Crystal & Space group & System & Method & Remark & Result & experimental value \\
\hline
ordered W₀.₇₅Mo₀.₂₅O₃ & Cm & external pressure of 5 GPa & DFT-r2SCAN & - & lattice constant a 10.64 Å; lattice constant b 10.65 Å; lattice constant c 3.853 Å; density 6.384 g/cm³; mean distance to the nearest neighbour 1.784 Å; shortest distance from O to its first shell of neighbours 1.726 Å & - \\
LiLaRu₂O₆ & P4/mmm & - & SevenNet-l3i5 (machine-learned potential) & - & bulk modulus 168 GPa & - \\
MgCd2ZnTe4 & P3m1 & - & rSCAN & - & mean electron effective mass 0.14 m_e & - \\
GeSi3 & P3m1 & -1.5% biaxial strain in the (0001) plane & CHGNet 0.3.0 (machine-learned potential) & without LO-TO splitting & highest zone-center phonon frequency 401 cm-1 & Si0.75Ge0.25 (diamond-type random alloy, Fd-3m): highest zone-centre phonon 502 cm⁻¹ (film, 300 K, Raman scattering) \\
BaSrZnO3 & Imm2 & - & DFT-PBEsol & - & density 5.780 g/cm³; mean distance to the nearest neighbour 2.196 Å; lattice constant a 3.608 Å; lattice constant b 4.146 Å; lattice constant c 13.00 Å; mean distance from the Zn site to its 4 nearest neighbours 2.034 Å & - \\
SiO2 & Fd-3m & +1% biaxial strain in the (111) plane & Tersoff (force field) & without LO-TO splitting & highest zone-center phonon frequency 1228 cm-1 & unstrained SiO2 (P42/mnm): highest zone-centre phonon 966.2 cm⁻¹ (Raman) \\
Al2SeS & Pmn21 & - & DFT-PBEsol & - & lowest optical phonon at the zone centre (negative if imaginary) 62.76 cm⁻¹; mean electronic relative permittivity 6.590; long-wavelength refractive index (mean over directions) 2.567 & - \\
RuRhCo₈ & P3m1 & +2% strain along the [11-20] axis, no transverse cell relaxation & DFT-PBE & - & density of states within about 0.2 eV of the Fermi level 1.056 states/eV per atom; spin polarisation near the Fermi level -38.98 %; largest spin moment on one atom 1.757 μB; energy relative to the unstrained cell 4.952 meV/atom; uniaxial stress, positive in tension 6.890 GPa & - \\
K3Cl2Br & I4/mmm & +1% uniaxial strain along [110] & PET-OMAD-S (machine-learned potential) & - & energy relative to the unstrained cell 0.363 meV/atom; uniaxial stress, positive in tension 0.350 GPa & - \\
CdI2-type MgBr₂ & P-3m1 & - & GW (G₀W₀@PBE) & - & theoretical band gap 6.61 eV & band gap 8.2 eV \\
α-NaS & P-62m & - & HSE06@PBE & - & theoretical smallest direct gap 2.864 eV & - \\
wurtzite MgTe & - & (0001) in-plane biaxial strain of -3.6%, no out-of-plane cell relaxation & DFT-PBE & - & theoretical smallest direct gap 2.602 eV & unstrained MgTe (β, wurtzite, P63mc): band gap 3.49 eV (direct) \\
HfH₂ & I4/mmm & in the unit cell of TiH₂ & DFT-r2SCAN & doubtful & mean Fermi velocity 4.803 10⁵ m/s & - \\
NbP & P-6m2 & in the unit cell of WP & PET-OMAD-S (machine-learned potential) & - & lowest optical phonon at the zone centre (negative if imaginary) 423.7 cm⁻¹ & - \\
zinc-blende SiGe & F-43m & - & DFT-r2SCAN & - & shear modulus (Hill average) 63.42 GPa; Young's modulus (Hill average) 152.0 GPa; energy relative to the P3m1 structure -5.33 meV/atom; Poisson's ratio (Hill average) 0.198; Vickers hardness (empirical estimate) 9.577 GPa & - \\
tetragonal rutile SnO₂ & - & +1.5% uniaxial strain parallel to [001] & DFT-PBE & - & mean electron effective mass 0.15 m_e & unstrained SnO2 (P42/mnm): electron mass 0.3 m_e (density-of-states) \\
Pb2SbBr & P3m1 & - & DFT-PBE & - & formation energy -0.36 eV/atom & - \\
Sc₂InN₃ & P-3m1 & - & DFT (LDA) & - & elastic constant C33 403.2 GPa; elastic constant C44 111.8 GPa; Poisson's ratio (Hill average) 0.243; longitudinal speed of sound in a polycrystal 8.107 km/s; transverse speed of sound in a polycrystal 4.723 km/s; elastic Debye temperature 692.8 K & - \\
face-centered cubic Pd & - & - & GFN1-xTB (tight binding) & - & longitudinal speed of sound in a polycrystal 3.868 km/s; transverse speed of sound in a polycrystal 1.076 km/s; elastic Debye temperature 145.5 K & longitudinal speed of sound 4.57 km/s (ultrasonic), transverse speed of sound 1900 m/s (fcc), Debye temperature 275 K (fcc, calorimetric, approximate) \\
TiSiO₄ & F-43m & - & DFT-PBEsol & - & volume 20.6 Å³/atom & - \\
YIn₃Si₂ & P6/mmm & - & PET-OMat-S (machine-learned potential) & without LO-TO splitting & highest zone-center phonon frequency 242 cm-1 & - \\
DyTaO₄ & P2/c & -3% uniaxial strain parallel to [010] & r2SCANh & not the ground state & theoretical band gap 3.93 eV & - \\
cubic perovskite YAlO3 & Pm-3m & - & DFT (LDA) & - & hole mass (harmonic mean over directions) 0.738 m_e & - \\
LiLaTa₂O₇ & I-4m2 & - & DFT-r2SCAN & - & formation energy -3.22 eV/atom & - \\
Li₃Ag & Fm-3m & - & MACE-MPA-0 (machine-learned potential) & - & shear modulus (Hill average) 7.09 GPa; Young's modulus (Hill average) 19.09 GPa; elastic constant C11 21.75 GPa; elastic constant C12 20.04 GPa; elastic constant C44 19.72 GPa; Poisson's ratio (Hill average) 0.346 & - \\
Hf₃ZrSi₄S₄ & I4mm & +0.8% (100) biaxial strain & DFT-PBE & doubtful & energy relative to the unstrained cell 1.886 meV/atom & - \\
KScZr2O6 & Amm2 & - & DFT-r2SCAN & - & density 4.263 g/cm³; mean distance to the nearest neighbour 2.095 Å; lattice constant a 8.225 Å; lattice constant b 5.716 Å; lattice constant c 6.007 Å; mean distance from the Sc site to its 5 nearest neighbours 2.168 Å & - \\
LiAg₃O₂ & R-3m & external pressure of 7.5 GPa & DFT-HSE06 & - & theoretical band gap 2.43 eV & - \\
K₂ZrO₃ & Pnma & +2.25% shear deformation between [001] and [010] & DFT (LDA) & - & mean electron effective mass 0.52 m_e & - \\
Ni2AgCu3 & Pm & - & DFT-PBEsol & - & shortest distance from Cu to its first shell of neighbours 2.457 Å; longest distance from Cu to its first shell of neighbours 2.690 Å & - \\
PtTe₂ & P-3m1 & - & r2SCAN+rVV10 & doubtful & mean Fermi velocity 5.433 10⁵ m/s & - \\
Zr₃Mo₃C₂N₄ & P-3m1 & - & DFT-PBE & doubtful: it includes the strain energy of another functional's geometry & formation energy -0.40 eV/atom & - \\